Computed values

[hybrid DFT (HSE06)] tetragonal Pb2SnTiO6 (I4/m, tetragonal): calculated band gap = 3.5 eV
[DFT-PBE] monoclinic MgSiO3 (C2/m, monoclinic): volume = 9 Å³ per atom; vs expt.: MgSiO3 (Pbca): volume = 10.42 Å³/atom (diffraction)
[DFT (r2SCAN)] orthorhombic ordered Zr0.5Ti0.5Si2 (Pmmn, orthorhombic): density of states within about 0.4 eV of the Fermi level = 0.234 states/eV per atom
[r2SCAN0] monoclinic Bi2Sb2Se3Te3 (Pm, monoclinic): calculated band gap = 1.5 eV
[Stillinger-Weber (force field)] hexagonal ordered Hg0.5Zn0.5Se(10-10) (P63mc, hexagonal), d_slab = 11.0 Å: surface energy = 0.6 J/m²
[hybrid DFT (HSE06)] monoclinic Al3InP2As2 (Pm, monoclinic) (remark: doubtful: it includes the strain energy of another functional's geometry): energy of mixing from In2PAs and Al2PAs in the R3m structure = 23.11 meV/atom
[DFT-PBE] rhombohedral Y2ScInN4 (R-3m, rhombohedral), neutral scandium monovacancy, supercell of 32 atoms: mean outward shift of the defect site's first shell of neighbours = 0.161 Å, largest shift of a host atom = 0.162 Å
[PET-OMat-S (machine-learned potential)] rhombohedral Pt3Sn (R-3m, rhombohedral): volume = 17 Å³ per atom; vs expt.: Pt3Sn (Pm-3m): volume = 16.00 Å³/atom (diffraction)
[SevenNet-l3i5 (machine-learned potential)] HgCdTe2 (P-4m2): volume = 37 Å³ per atom
[DFT-PBE] β-Ge3N4 (P63/m), (0001) surface, 6.2 Å film: mean distance to the nearest neighbour = 1.798 Å, distance between the film's outermost nuclei = 5.292 Å, shortest distance between two atoms = 1.745 Å
[MACE-MPA-0 (machine-learned potential)] monoclinic Ga7AlP6Sb2 (Pm, monoclinic), neutral gallium-on-antimony antisite defect (next to 2 Al and 2 Ga), 32 atoms per supercell, pure elements as reference: formation energy = 0.7 eV
[DFT-PBEsol] orthorhombic Cd3F2Br2Cl2 (Fmmm, orthorhombic): highest zone-centre vibration of the computed cell = 480.7 cm⁻¹